{"formula": "CaF2", "sg": "Fm-3m", "case": "-1.5% uniaxial strain along [111]", "xc": "PET-OMAD-S (machine-learned potential)", "average lattice thermal conductivity at room temperature [W/m·K]": 9.405, "κ_L (⊥ c, 300 K) [W/m·K]": 8.744, "phonon thermal conductivity along the c-axis at room temperature [W/m·K]": 10.72, "mean κ_lat of the monoisotopic crystal at room temperature [W/m·K]": 9.452, "measured": "unstrained CaF2 (Fm-3m): thermal conductivity = 10 W/(m K) (300 K), thermal conductivity = 10 W/(m K) (295 K), thermal conductivity = 9.7 W/(m K)"}